DFT results

rhombohedral SnHgCl6 [No. 148] by PBEsol (remark: without LO-TO splitting) → ω_max(Γ) 296 cm-1
trigonal Ga2SeS [No. 156], uniaxial [1-100] strain of +1.5% by vdW-DF2 (remark: without LO-TO splitting) → ω_max(Γ) 296 cm-1 [experimental value: unstrained GaSe0.5S0.5 (alloy, layered hexagonal, P63/mmc): highest zone-centre phonon 340 cm⁻¹ (Raman spectroscopy)]
Cd3Zn2Te5 [R3m] by HSE06 (remark: without LO-TO splitting) → ω_max(Γ) 185 cm-1
RbCsS [P4/nmm] by PBEsol (remark: without LO-TO splitting) → ω_max(Γ) 204 cm-1